Within TPSS, Al3B4N6As (space group R3m) (+0.8% biaxial strain in the (0001) plane) is found to have a volume of 9.2 Å³/atom. Ti₄Bi₂NaTlO₁₂ (space group Amm2) was studied in DFT-r2SCAN, where its volume equals 13.3 Å³/atom. Within DFT-r2SCAN, ordered Cu₅Al₀.₅In₀.₅ (space group P6̄2m) (+1% equibiaxial strain in (0001)) is found to have a volume of 12.6 Å³/atom. Within MACE-MPA-0 (machine-learned potential), magnesium metaphosphate (MgP₂O₆) (space group P3̄1m) is found to have a volume of 8.9 Å³/atom. MgBa₅ (space group C2/m) was studied in DFT-PBEsol, where its volume equals 51.5 Å³/atom. Pb₂AuPt (space group P3̄m1) was studied in DFT-PBEsol, where its volume equals 23.4 Å³/atom. Within DFT-PBEsol, C3Si7 (space group Cm) (+2.4% biaxial strain in the (001) plane) is found to have a volume of 13.9 Å³/atom. Rb2VBr5 (space group I4mm) (-0.8% uniaxial strain along [001]) was studied in SevenNet-l3i5 (machine-learned potential), where its volume equals 38.2 Å³/atom. Within SevenNet-l3i5 (machine-learned potential), Ni₄RuCo₃Si₄ (space group Cm) (remark: doubtful: it relaxed to a cell whose proportions differ from the given one's by over 8%) is found to have a volume of 11.4 Å³/atom. C₅H₅Cl₃Zr (space group P2₁/m) (pressurized to 1.5 GPa) was studied in r2SCAN+D3(BJ), where its volume equals 13.4 Å³/atom. ordered In₀.₂₅Ga₀.₇₅P (space group P3m1) (-1% equibiaxial strain in (101̄0)) was studied in r2SCAN+rVV10, where its volume equals 21.1 Å³/atom. ordered Cd₀.₆Mg₀.₄Se₀.₆Te₀.₂S₀.₂ (space group Cm) was studied in DFT-HSE06, where its volume equals 28.2 Å³/atom. ordered Sr₀.₅Ca₀.₅AgO₂ (space group C2/c) was studied in SevenNet-0+D3(BJ) (machine-learned potential), where its volume equals 14.3 Å³/atom. MnIr (space group P4/mmm) was studied in DFT-r2SCAN, where its volume equals 13.7 Å³/atom. Measurements on MnIr (P4/mmm) find a volume of 13.53 Å³/atom (diffraction). Within DFT-r2SCAN, ZrVCrN₃ (space group P3m1) (+0.75% equibiaxial strain in (0001)) (remark: doubtful) is found to have a volume of 10.2 Å³/atom. Within DFT-r2SCAN, PbFe₅ (space group P3̄m1) (spin-unpolarized) is found to have a volume of 12.7 Å³/atom. Within DFT-PBEsol, TiWO5 (space group Pmc21) (+1.5% uniaxial strain along [100]) is found to have a volume of 16.0 Å³/atom. Within PET-OMat-S (machine-learned potential), ZnNiCoZr (space group F222) (+3% equibiaxial strain in (110)) (remark: doubtful: it relaxed to a cell whose proportions differ from the given one's by over 8%) is found to have a volume of 14.3 Å³/atom. Within HSE03, GaIn₂Mg₃Ba₃ (space group P6̄2m) is found to have a volume of 33.0 Å³/atom. Au₂InSb (space group P4/mmm) (uniaxial strain ∥ [100]: +0.5%) was studied in DFT-PBEsol, where its volume equals 22.4 Å³/atom. NiCoFeV (space group Pmmm) (pressurized to 3 GPa) was studied in MACE-MPA-0 (machine-learned potential), where its volume equals 11.1 Å³/atom. Al₂Fe₃ (space group Fdd2) (-2.4% equibiaxial strain in (010)) was studied in PET-OMat-S (machine-learned potential), where its volume equals 12.1 Å³/atom. ordered Zr₀.₃₇₅Hf₀.₆₂₅Si (space group Pm) was studied in DFT-PBEsol, where its volume equals 16.9 Å³/atom. rambergite (manganese sulfide) (pressurized to 1 GPa) was studied in DFT-PBEsol (remark: not the ground state), where its volume equals 20.8 Å³/atom. Experimentally, MnS (F-43m) at ambient pressure has a volume of 21.95 Å³/atom (diffraction). Within DFT-HSE06, Ti2Ag3 (space group I4/mmm) (at 10 GPa) is found to have a volume of 16.1 Å³/atom. rock-salt gallium telluride (uniaxial strain ∥ [001]: +0.75%) was studied in DFT-HSE06, where its volume equals 25.1 Å³/atom. In experiments on unstrained GaTe (C2/m), the volume is 29.94 Å³/atom (diffraction). Within r2SCAN+D3(BJ), C8H6N2O2S4 (space group P-1) (at 2 GPa) is found to have a volume of 11.0 Å³/atom. As measured, C8H6N2O2S4 (P-1) at ambient pressure has a volume of 12.81 Å³/atom (298 K, diffraction). ScOCl (space group Pmmn) was studied in SevenNet-0+D3(BJ) (machine-learned potential), where its volume equals 18.2 Å³/atom. Ni₂Co₂Ir (space group C2/m) was studied in DFT-r2SCAN, where its volume equals 11.6 Å³/atom. ordered Hf₀.₇₅Ti₀.₂₅Fe₂ (space group R3m) (-0.75% equibiaxial strain in (101̄0)) was studied in DFT-r2SCAN (remark: doubtful), where its volume equals 14.0 Å³/atom. Within DFT-PBEsol, InSbTe2 (space group C2/m) (at 1 GPa) is found to have a volume of 35.0 Å³/atom. Within DFT-r2SCAN, CoTi₅Si₂ (space group P4̄m2) is found to have a volume of 14.3 Å³/atom.